{"formula": "CsLuC2O6", "sg": "C2/c, #15", "case": "+2% uniaxial strain parallel to [100]", "xc": "DFT-PBE", "calculated energy gap [eV]": 4.28}
{"formula": "Li2Cu2SeTe", "sg": "P4mm", "xc": "DFT-r2SCAN", "calculated energy gap [eV]": 1.19}
{"formula": "Cd4SSe3", "sg": "R3m", "xc": "PW91", "calculated energy gap [eV]": 0.62}
{"formula": "Y3Sc4GaN8", "sg": "Pmmm, #47", "case": "+2% uniaxial strain parallel to [100]", "xc": "DFT-PBEsol", "remark": "doubtful: the gap is so narrow that the bands may be crossed or inverted", "calculated energy gap [eV]": 0.06}
{"formula": "InAl3Sb4", "sg": "Amm2, #38", "xc": "HSE06@PBE", "calculated energy gap [eV]": 1.34}
{"formula": "SrCaRu2O6", "sg": "I-42m, #121", "xc": "LAK", "calculated energy gap [eV]": 0.00}
{"formula": "GeSiO4", "sg": "Cmmm, #65", "case": "-1% uniaxial strain parallel to [001]", "xc": "mBJ", "calculated energy gap [eV]": 4.74}
{"formula": "In2Ga2P3Sb", "sg": "Amm2, #38", "case": "-2.4% uniaxial strain parallel to [100]", "xc": "PBE+D4", "calculated energy gap [eV]": 0.00}
{"formula": "Y2NBr3", "sg": "Ibam, #72", "case": "under an applied pressure of 3 GPa", "xc": "DFT-r2SCAN", "calculated energy gap [eV]": 3.45}
{"formula": "NiO", "sg": "Cmce, #64", "case": "same cell size and shape as SnO", "xc": "rVV10", "calculated energy gap [eV]": 0.00, "lab value": "unstrained NiO (rocksalt, Fm-3m): band gap = 3.8 eV (reflectance)"}
{"formula": "RuNiCu", "sg": "Fmm2", "case": "on the lattice of CoNiCu", "xc": "DFT-PBE", "calculated energy gap [eV]": 0.00}
{"formula": "GaN", "case": "freestanding sheet", "xc": "HSE06@PBE", "calculated energy gap [eV]": 3.54}
{"formula": "TiGe2O6", "sg": "C222, #21", "case": "same cell size and shape as TiSi2O6", "xc": "PBE0", "calculated energy gap [eV]": 6.90}
{"formula": "Ba2ZrPbO6", "sg": "Fm-3m, #225", "xc": "PBE0@PBE", "calculated energy gap [eV]": 4.64}
{"formula": "Cs4TiGeCl12", "sg": "R-3m, #166", "case": "under an applied pressure of 4 GPa", "xc": "HSE03", "calculated energy gap [eV]": 3.23}
{"formula": "MgCd2ZnTe4", "sg": "Cm, #8", "case": "strained +3% in shear between [100] and [010]", "xc": "DFT-r2SCAN", "calculated energy gap [eV]": 1.60}
{"formula": "CsW3O9", "sg": "P6/mmm, #191", "case": "uniaxial strain ∥ [0001]: +1%, transverse dimensions constant", "xc": "DFT-PBE", "calculated energy gap [eV]": 0.00}
{"formula": "LiCdPO4", "sg": "I-4, #82", "case": "biaxially strained by +1.6% in the (110) plane", "xc": "DFT-r2SCAN", "calculated energy gap [eV]": 3.60}
{"formula": "AlB3N4", "sg": "Pmm2, #25", "case": "under an applied pressure of 1.5 GPa", "xc": "HSE06@PBE", "calculated energy gap [eV]": 4.21}
{"formula": "Ge2SSe", "sg": "Pm, #6", "case": "biaxially strained by +3% in the (001) plane", "xc": "rVV10", "calculated energy gap [eV]": 1.09, "lab value": "unstrained Ge2SSe (alloy, Pnma): band gap = 1.38 eV (polarised absorption and photoreflectance)"}
{"formula": "wurtzite SiGe", "sg": "P63mc, #186", "xc": "DFT-PBEsol", "calculated energy gap [eV]": 0.35, "lab value": "Si0.5Ge0.5 (alloy, amorphous): optical gap = 1.43 eV (film, hydrogenated a-Si,Ge:H, about 50 at.% Ge, magnetron sputtered, Tauc plot)"}
{"formula": "Sn4S2SeTe", "sg": "Pm, #6", "xc": "r²SCAN+rVV10", "calculated energy gap [eV]": 0.49}
{"formula": "InGa2Al3As6", "sg": "Pm", "case": "+4.5% shear strain between [010] and [001]", "xc": "DFT-PBEsol", "calculated energy gap [eV]": 0.64}
{"formula": "VTaGe2", "sg": "R-3m, #166", "case": "same cell size and shape as VTaSi2", "xc": "DFT-PBE", "calculated energy gap [eV]": 0.00}